{"formula": "cubic Ge1 Ni1 Si1", "sg": "#216", "xc": "MACE-MPA-0 (machine-learned potential)", "cell volume per atom [Å³ per atom]": 14.8}
{"formula": "monoclinic ordered TaAs1.5P0.5", "sg": "#8", "case": "uniaxial strain ∥ [001]: +1%", "xc": "PBEsol", "energy relative to the unstrained structure [meV/atom]": 1.372, "uniaxial stress (+ tensile, − compressive) [GPa]": 2.544}
{"formula": "tetragonal ordered ZnS0.5Te0.5", "sg": "#115", "xc": "PET-OMat-S (machine-learned potential)", "min. optical phonon freq. at Γ (imag. as negative) [cm⁻¹]": 62.82}
{"formula": "tetragonal C1 O4 Ti1", "sg": "#141", "xc": "PBE", "CBM effective mass [m₀]": 5.24}
{"formula": "cubic La1 Na1 O6 Zr2", "sg": "#225", "xc": "PBE0@PBE", "calculated minimum direct band gap [eV]": 5.462}
{"formula": "tetragonal ordered Zr0.5Ti0.5N", "sg": "#123", "xc": "PET-OMAD-S (machine-learned potential)", "energy difference ΔE with respect to the P2/m phase [meV/atom]": 24.55}
{"formula": "bcc Fe", "measured": "bulk modulus 170 GPa (isothermal)", "xc": "r²SCAN", "bulk modulus B0 [GPa]": 179}
{"formula": "MgHf11Si8", "sg": "P4/m", "xc": "PET-OMat-S (machine-learned potential)", "min. optical phonon freq. at Γ (imag. as negative) [cm⁻¹]": 79.72}
{"formula": "fluorite-type Al2Cu", "case": "+1% biaxial strain parallel to (111)", "xc": "EAM (force field)", "energy relative to the unstrained structure [meV/atom]": 2.709, "average in-plane stress (σxx + σyy)/2 (tensile > 0) [GPa]": 2.871}
{"formula": "W2MoSi6", "sg": "C222", "case": "-1.5% uniaxial strain along [001], other dimensions held", "xc": "HSE06", "calculated minimum direct band gap [eV]": 0.937}
{"formula": "rhombohedral C1 Pb1 Si1 Sn1", "sg": "#160", "case": "with the lattice vectors of GeSiCSn", "xc": "r²SCAN", "D(E) averaged from about 0.2 eV below to about 0.2 eV above EF [states/eV per atom]": 0.300, "Fermi velocity averaged over the Fermi surface [10⁵ m/s]": 9.667}
{"formula": "EuGeN2", "sg": "P3m1", "xc": "SCAN", "Fermi velocity averaged over the Fermi surface [10⁵ m/s]": 0.945, "maximum atom-resolved spin moment [μ_B]": 6.459}
{"formula": "orthorhombic Fe1 Ni1 O5 Ti1", "sg": "#38", "xc": "PBEsol", "magnetization M [Bohr magnetons per atom]": 0.00}
{"formula": "tetragonal Fe1 Ni1 Pt1", "sg": "#107", "xc": "EAM (force field)", "cell volume per atom [Å³ per atom]": 11.7}
{"formula": "tetragonal As2 Au1 Mn1 Sr1", "sg": "#119", "xc": "LAK", "remark": "doubtful: it includes the strain energy of another functional's geometry", "ΔEf [eV/atom]": -0.60}
{"formula": "tetragonal S2 Te1 Zn3", "sg": "#119", "xc": "PBE", "bulk modulus B0 [GPa]": 58}
{"formula": "cubic Bi1 O6 Sn2 Ta1", "sg": "#225", "xc": "SevenNet-l3i5 (machine-learned potential)", "cell volume per atom [Å³ per atom]": 15.6}
{"formula": "trigonal Te", "sg": "P3121", "case": "+2% biaxial strain in the (0001) plane", "xc": "PBE+D4", "min. optical phonon freq. at Γ (imag. as negative) [cm⁻¹]": 83.81}
{"formula": "ZnSiN2", "sg": "R3m", "case": "-0.8% biaxial strain in the (0001) plane", "xc": "PET-MAD-S 1.6 (machine-learned potential)", "energy relative to the unstrained structure [meV/atom]": 1.733, "average in-plane stress (σxx + σyy)/2 (tensile > 0) [GPa]": -3.364}
{"formula": "hexagonal Ga1 N1", "sg": "#194", "measured": "Ga1 N1 (P63mc): electronic permittivity 5.35", "xc": "RPBE", "remark": "doubtful", "⟨ε∞⟩": 9.705}
{"formula": "tetragonal As3 Ga2 In1", "sg": "#119", "case": "-1.2% biaxial strain parallel to (001)", "xc": "PET-OMAD-S (machine-learned potential)", "remark": "without LO-TO splitting", "maximum zone-center phonon frequency (no LO-TO splitting) [cm⁻¹]": 251}
{"formula": "orthorhombic Hf1 S8 Ti2 Zr1", "sg": "#35", "xc": "GFN1-xTB (tight binding)", "remark": "doubtful: the gap is so narrow that the bands may be inverted", "mh* (harmonic average over directions) [m₀]": 0.296}
{"formula": "Mg5ZnO6", "sg": "P2/m", "case": "+0.75% shear strain between [001] and [100]", "xc": "rev-vdW-DF2", "calculated minimum direct band gap [eV]": 3.575}
{"formula": "tetragonal Mo2 O12 Te1 W1", "sg": "#107", "xc": "GLLB-SC", "calculated minimum direct band gap [eV]": 2.548}
{"formula": "rock-salt MgSe", "sg": "Fm-3m", "measured": "MgSe (zinc blende, F-43m): band gap 4.05 eV (300 K)", "xc": "HSE06@PBE", "calculated bandgap energy [eV]": 2.67}
{"formula": "rhombohedral C1 S1 Ta2", "sg": "#166", "xc": "PBEsol", "ΔEf [eV/atom]": -0.77}
{"formula": "Ge5Si3", "sg": "P3m1", "case": "+3% biaxial strain in the (0001) plane", "xc": "Tersoff (force field)", "energy relative to the unstrained structure [meV/atom]": 22.25, "average in-plane stress (σxx + σyy)/2 (tensile > 0) [GPa]": 5.277}
{"formula": "trigonal C1 Mo1 N1 Zr1", "sg": "#164", "case": "+3% biaxial strain parallel to (0001)", "xc": "PBEsol", "cell parameter a [Å]": 3.115, "c [Å]": 11.15, "crystallographic density Dx [g/cm³]": 7.555, "avg. NN distance rNN [Å]": 2.242, "shortest Zr–neighbor distance in the first coordination shell [Å]": 2.317, "maximum first-shell bond length around zirconium [Å]": 2.356}
{"formula": "Ge1 Te1", "case": "ultrathin sheet, biaxial in-plane strain ε = -0.5%", "xc": "PBE+SOC", "EA [eV]": 3.40}
{"formula": "La2NiTiO6", "sg": "P4/mmm", "measured": "La2NiTiO6 (P21/c): ordered moment 2.05 μB (for Ni, 1.5 K, neutron powder diffraction)", "xc": "PBE", "D(E) averaged from about 0.2 eV below to about 0.2 eV above EF [states/eV per atom]": 0.179, "degree of spin polarisation around EF [%]": 6.78, "maximum atom-resolved spin moment [μ_B]": 0.372}
{"formula": "orthorhombic Mo1 Ta1", "sg": "#65", "case": "+1.6% biaxial strain parallel to (001)", "xc": "PBE", "maximum first-shell bond length around molybdenum [Å]": 2.885, "strain perpendicular to the (001) plane [%]": -1.534}
{"formula": "WPBr", "sg": "P-6m2", "xc": "r²SCAN", "D(E) averaged from about 0.2 eV below to about 0.2 eV above EF [states/eV per atom]": 0.839}